DFT results

Formula  Symmetry  Case  Functional  Shear modulus μ [GPa]  Young's modulus [GPa]  expt.
rhombohedral ScCuS2  R3m  -  DFT (r2SCAN)  35.8  94.8  -
tetragonal Mo3B  P422  -  DFT (r2SCAN)  128  333  -
tetragonal SrRa7O8  P4/mmm  -  r2SCAN+rVV10  35  90  -
La2GdAu3In3  Amm2  -  DFT (r2SCAN)  32  86  -
TmPt4In  F-43m  -  DFT-PBE  58  156  -
cubic SnS  P2_13  -  DFT (r2SCAN)  9  23  SnS (Pnma): shear modulus = 23.1 GPa (at room temperature, from the speeds of sound, on a sintered polycrystal), Young's modulus = 39.6 GPa (ultrasonic pulse echo)
Os7Ir5  R-3  -  DFT (r2SCAN)  247  617  -
Zr5HgZn4  R-3m  -  DFT (r2SCAN)  46  122  -
monoclinic NaLiN6  C2/m  non-spin-polarized  DFT (r2SCAN)  13  35  -
monoclinic Pt4Rh2GeSi  Cm  -  DFT (r2SCAN)  62  170  -
BaCO3  Pmmn  -  r2SCAN+rVV10  33  86  -
tetragonal GaTl3Te4  I-42m  -  r2SCAN+rVV10  15  37  -
tetragonal La4SbTe7  P-4m2  -  DFT (r2SCAN)  30  76  -
tetragonal VMnCs2F6  P4/mmm  -  r2SCAN+U  37  95  -
tetragonal Ga4Hf  P4/mmm  -  DFT-PBE  34  90  -
orthorhombic ZnNa2S2  Ibam  -  r2SCAN+rVV10  16  43  -
rhombohedral Ta3HfO6  R-3  -  DFT (r2SCAN)  73  189  -
RbCdScF6  F-43m  -  DFT (r2SCAN)  31  82  -
EuIrGa2  Cmcm  -  DFT (r2SCAN)  29  77  -
rhombohedral NiMgO2  R-3m  -  r2SCAN+U  121  300  -
tetragonal In8RhZr2  P4/mmm  -  DFT (r2SCAN)  31.7  85  -
tetragonal NpON  P4/nmm  -  DFT (r2SCAN)  76  205  -
orthorhombic CsAsTeO6  Imma  -  DFT (r2SCAN)  105  253  -
tetragonal Mo3B2  P4/mbm  -  DFT (r2SCAN)  183  461  -
C15 Ir2Y  Fd-3m  -  DFT-PBE  88.2  230  -
tetragonal ZnBa2F6  I4/mmm  -  DFT (r2SCAN)  30  79  -
orthorhombic BaP2N4  Ama2  -  DFT (r2SCAN)  79  202  -
monoclinic YLiAs2  P2_1/m  non-spin-polarized  DFT (r2SCAN)  53  126  -
orthorhombic Ir2ScB2  Fddd  non-spin-polarized  DFT (r2SCAN)  57  157  -
ScNbN2  P63/mmc  -  DFT (r2SCAN)  203  491  -
cubic Tl2TeCl6  Fm-3m  -  DFT (r2SCAN)  8  22  -
CsCl-type InYb  -  -  DFT (r2SCAN)  24.3  62  -